DFT results

Compound  Symmetry  Functional  Cell volume per atom [Å3/atom]  expt.
ZrAu2  I4/mmm  BLYP  20.2  -
rutile titanium dioxide  -  vdW-DF3-opt2  10.4  volume = 10.41 Å³/atom (diffraction)
scheelite hafnium germanate  -  HSE06  10.3  volume = 10.34 Å³/atom (diffraction)
cotunnite-type strontium hydride  Pnma  r2SCAN  14.8  volume = 14.93 Å³/atom (293 K, diffraction)